{"formula": "ordered Ba0.5Sr0.5In", "sg": "P4/mmm", "xc": "GGA-PBEsol", "bulk modulus B [GPa]": 29}
{"formula": "Sb4AsPS4", "sg": "Cm", "xc": "HSE06+D3(BJ)", "volume per atom [Å^3/atom]": 22}
{"formula": "AgBa2TlI6", "sg": "R3", "case": "on the lattice of KBa2TlI6", "xc": "HSE", "calculated Eg^dir [eV]": 4.177}
{"formula": "CuZnAs", "sg": "P63mc", "xc": "HSE12s", "G_VRH [GPa]": 32.48, "Hill-averaged Young's modulus [GPa]": 84.91, "elastic modulus C11 [GPa]": 153.6, "elastic modulus C12 [GPa]": 74.14, "elastic modulus C13 [GPa]": 32.05, "elastic modulus C33 [GPa]": 104.1}
{"formula": "SbBiTeSe2", "sg": "Cm", "xc": "GGA-PBEsol", "remark": "doubtful: it includes the strain energy of another functional's geometry", "enthalpy of formation [eV atom⁻¹]": -0.2}
{"formula": "Pb5Sn3Se8", "sg": "R-3m", "xc": "r²SCAN", "volume per atom [Å^3/atom]": 29}
{"formula": "Cd2Be2S3Se", "sg": "R3m", "case": "-1.5% uniaxial strain along [1-100], other dimensions held", "xc": "GGA-PBEsol", "lowest q = 0 optical phonon frequency ν_opt (minus sign if imaginary) [1/cm]": 31.40, "average electronic part of the relative permittivity": 6.179, "direction-averaged n(0)": 2.486}
{"formula": "Sr2OPo", "sg": "P4/nmm", "xc": "WC", "electron band mass [m₀]": 0.32}
{"formula": "LiPtH", "sg": "P4/mmm", "xc": "PET-OMat-S (machine-learned potential)", "G_VRH [GPa]": 48.78, "Hill-averaged Young's modulus [GPa]": 126.4, "elastic modulus C11 [GPa]": 346.4, "elastic modulus C12 [GPa]": 78.71, "elastic modulus C13 [GPa]": 33.21, "elastic modulus C33 [GPa]": 107.0}
{"formula": "Sc6BCSn2", "sg": "Fm-3m", "xc": "WC", "density of states N(E) averaged over approximately EF ± 0.4 eV [states/eV per atom]": 0.373}
{"formula": "BaSr3O3", "sg": "R3m", "xc": "MACE-MPA-0+D3(BJ) (machine-learned potential)", "isotropic aggregate VS [km s⁻¹]": 1.704, "Debye temperature derived from elastic moduli [K]": 187.3}
{"formula": "BaMg2ZnGa", "sg": "I4mm", "xc": "PET-MAD-S 1.6 (machine-learned potential)", "remark": "without LO-TO splitting", "ω_max(Γ) [1/cm]": 217}
{"formula": "SnC", "sg": "P42/mnm", "xc": "WC", "calculated Eg^dir [eV]": 0.957}
{"formula": "Ca2ScTaO6", "sg": "Fm-3m", "xc": "GW (G0W0@HSE06)", "calculated energy band gap [eV]": 5.6}
{"formula": "Cs2BaCaZnSe4", "sg": "Cm", "xc": "r²SCAN", "volume per atom [Å^3/atom]": 37}
{"formula": "BaPt2Cd2", "sg": "I4/mmm", "case": "at 3 GPa", "xc": "HSE", "remark": "without LO-TO splitting", "ω_max(Γ) [1/cm]": 155}
{"formula": "AlB3Sb3As", "sg": "Pm", "xc": "SevenNet-l3i5 (machine-learned potential)", "enthalpy of formation [eV atom⁻¹]": 0.3}
{"formula": "ZnIn2SnO6", "sg": "R3", "xc": "r²SCAN", "volume per atom [Å^3/atom]": 12}
{"formula": "NiPdZn2As2", "sg": "P-4m2", "case": "-1.5% uniaxial strain along [100]", "xc": "r²SCAN", "density of states N(E) averaged over approximately EF ± 0.2 eV [states/eV per atom]": 0.326}
{"formula": "Zr2NbMoN4", "sg": "Pmm2", "xc": "r2SCAN+rVV10", "density of states N(E) averaged over approximately EF ± 0.2 eV [states/eV per atom]": 0.431}
{"formula": "B2NP", "sg": "P-4m2", "case": "+2% biaxial strain in the (001) plane, other dimensions held", "xc": "HSE", "calculated energy band gap [eV]": 1.5}
{"formula": "Ag2HgGeTe4", "sg": "I-4", "case": "+0.75% biaxial strain in the (001) plane", "xc": "r²SCAN", "energy relative to the unstrained structure [meV/atom]": 0.417, "mean in-plane stress (negative in compression) [GPa]": 0.271}
{"formula": "arsenopyrite (iron sulfarsenide)", "case": "at 3 GPa", "xc": "r²SCAN", "a [angstrom]": 5.661, "unit cell dimension b [angstrom]": 5.610, "unit-cell parameter c [angstrom]": 5.681, "density [g/cm3]": 6.457, "mean nearest-neighbor separation [angstrom]": 2.230, "distance from iron to the closest atom in its first coordination shell [angstrom]": 2.168, "expt.": "FeAsS (P21/c): a = 5.761, b = 5.684, c = 5.767 Å (single crystal, 298 K, single-crystal X-ray diffraction, on the paper's own axes); FeAsS (arsenopyrite, P21/c) at ambient pressure: density = 6.1 g/cm³ (specific gravity)"}
{"formula": "CsFeF6", "sg": "R-3m", "xc": "r2SCAN+rVV10", "enthalpy of formation [eV atom⁻¹]": -2.4}